Computed values

Co3Mo (Pmmn) was studied in SevenNet-0 (machine-learned potential), where its formation enthalpy equals -0.13 eV per atom. Measurements on Co3Mo (P63/mmc) find a formation enthalpy of -21.2 kJ/mol, or -0.05493 eV/atom (298 K, solid-electrolyte emf data). Within PBEsol+D3(BJ), ordered Al0.75In0.25Se (Cm) (remark: doubtful: it includes the strain energy of another functional's geometry) is found to have a mixing enthalpy with respect to P63/mmc InSe and P63/mmc AlSe of 3.903 meV atom⁻¹. Within r²SCAN-L, Ag2AlCu10Rh2Ta (Fmm2) is found to have a theoretical band gap Eg of 0.00 eV. HfMn5O6 (P-6) was studied in r²SCAN+rVV10 (remark: not the ground state), where its net spin moment equals 1.92 Bohr magnetons per atom. Within r²SCAN, a (1 1 0)-oriented surface of Fe2NbV (P4/mmm) (7.9 Å slab) (remark: doubtful) is found to have a net spin moment of 0.47 Bohr magnetons per atom. Mg on the Ti site (MgTi) (site 1 of 6) in Magnéli phase O9Ti5 (1 out of 10) was studied in HSE06, where its D(E) averaged from about 0.4 eV below to about 0.4 eV above EF equals 0.110 states/eV per atom, its spin polarisation of the electronic states near the Fermi level equals 64.40 %, its total spin moment ms of the cell equals 2 Bohr magnetons and its largest local spin magnetic moment μ_spin equals 0.446 Bohr magnetons. Nb4WC2N3 (P3m1) was studied in PET-OMat-S (machine-learned potential), where its stiffness matrix element C44 equals 139.1 GPa and its polycrystalline Poisson's ratio ν (Hill average) equals 0.268. Within LDA, the (001) surface of Sc3Se2S2 (C2/m) (6.4 Å film) is found to have a D(E) averaged from about 0.2 eV below to about 0.2 eV above EF of 0.420 states/eV per atom. AlAuCu2Mg4 (C2/m) was studied in PBEsol, where its volume equals 16.6 Å³ per atom. Within optB88-vdW, a (0 1 0)-oriented surface of CGe3Si (Cm) (7.3 Å slab) (remark: doubtful: it includes the strain energy of another functional's geometry) is found to have a specific surface energy of 1.08 J/m². Within HSE06, a (11-20)-oriented surface of AuBaGe (P-6m2) (11.1 Å slab) is found to have a theoretical band gap Eg of 0.00 eV. Within PBEsol, ordered Cs0.75Rb0.25Se3 (P1) is found to have a harmonic mean of the directional hole effective masses of 1.747 m0 and a mixing enthalpy with respect to P-1 CsSe3 and P-1 RbSe3 of 1.002 meV atom⁻¹.